Simulation summary

At the rMGGAC level, Li3PSe4 (I-42m) shows an optical absorption threshold at 10 per micron of 3.878 eV, a R at 589 nm of 14.74 %, a refractive index n (λ = 589 nm) of 2.246, an imaginary refractive index (589 nm) of 0.000, a refractive index n (λ = 193 nm) of 1.934 and an imaginary refractive index (193 nm) of 0.738.
Measurements on GaAl2N3 (alloy, P63mc) find a refractive index of 2.174 (film, in the basal plane, prism coupling at 632.8 nm). According to HSE06, GaAl2N3 (Cc) has an optical absorption threshold at 10 per micron of 5.628 eV, a R at 589 nm of 12.61 %, a refractive index n (λ = 589 nm) of 2.101, an imaginary refractive index (589 nm) of 0.000, a refractive index n (λ = 193 nm) of 2.640 and an imaginary refractive index (193 nm) of 0.263.
At the HSE03 level, Mo3SiGe5 (C2) shows an optical absorption threshold at 10 per micron of 1.117 eV, a R at 589 nm of 55.19 %, a refractive index n (λ = 589 nm) of 5.222, an imaginary refractive index (589 nm) of 2.810, a refractive index n (λ = 193 nm) of 2.490 and an imaginary refractive index (193 nm) of 3.669.
At the r2SCAN level, Lu4SnGe3O14 (R-3m) shows an optical absorption threshold at 10 per micron of 5.431 eV, a R at 589 nm of 11.79 %, a refractive index n (λ = 589 nm) of 2.046, an imaginary refractive index (589 nm) of 0.000, a refractive index n (λ = 193 nm) of 2.437 and an imaginary refractive index (193 nm) of 0.444.
According to PBEsol, AgZnGaS3 (P1) (remark: doubtful: it relaxed to a cell whose proportions differ from the given one's by over 8%) has an optical absorption threshold at 10 per micron of 2.653 eV, a R at 589 nm of 24.38 %, a refractive index n (λ = 589 nm) of 2.931, an imaginary refractive index (589 nm) of 0.226, a refractive index n (λ = 193 nm) of 2.488 and an imaginary refractive index (193 nm) of 1.865.
At the HSE06+D3(BJ) level, HfSn2S6 (C2/m) shows an optical absorption threshold at 10 per micron of 2.850 eV, a R at 589 nm of 24.63 %, a refractive index n (λ = 589 nm) of 2.970, an imaginary refractive index (589 nm) of 0.021, a refractive index n (λ = 193 nm) of 3.186 and an imaginary refractive index (193 nm) of 1.685.
As measured, SiO2 (P41212) has a refractive index of 1.484 (α-cristobalite, at 589.2 nm). According to PBEsol, alpha-cristobalite SiO2 has an optical absorption threshold at 10 per micron of 7.614 eV, a R at 589 nm of 4.413 %, a refractive index n (λ = 589 nm) of 1.532, an imaginary refractive index (589 nm) of 0.000, a refractive index n (λ = 193 nm) of 1.716 and an imaginary refractive index (193 nm) of 0.003.
According to HSE06, triclinic CaGe2O5 has an optical absorption threshold at 10 per micron of 5.721 eV, a R at 589 nm of 9.434 %, a refractive index n (λ = 589 nm) of 1.887, an imaginary refractive index (589 nm) of 0.000, a refractive index n (λ = 193 nm) of 2.229 and an imaginary refractive index (193 nm) of 0.260.